Calculated properties

Task: estimate the PET-OMat-S (machine-learned potential) result for TaTiCo₆ (space group Pmm2) (under biaxial strain of +1% in the (001) plane).
Answer: volume 12.0 Å³ per atom

Q: What does PBEsol give for La₃RuPb (space group Pm3̄m) (same cell size and shape as La₃RuSn)?
A: The density of states within about 0.2 eV of the Fermi level is 0.599 states/eV per atom, the shear modulus (Hill average) is 27.88 GPa, the Young's modulus (Hill average) is 72.46 GPa, the elastic constant C11 is 105.4 GPa, the elastic constant C12 is 37.65 GPa and the elastic constant C44 is 24.46 GPa.

Task: estimate the DSH result for CsPbInCl₆ (space group P312) (under biaxial strain of +1.5% in the (0001) plane).
Answer: calculated band gap 6.43 eV

Q: What does PBEsol give for inverse Heusler Mn₂CoGe (under uniaxial strain of +1.2% in the [110] direction) (remark: doubtful)?
A: The magnetic moment is 0.75 μB per atom.
In the lab, unstrained Mn2CoGe (F-43m) shows a saturation moment per atom of 0.7475 μB (polycrystal, 5 K, SQUID).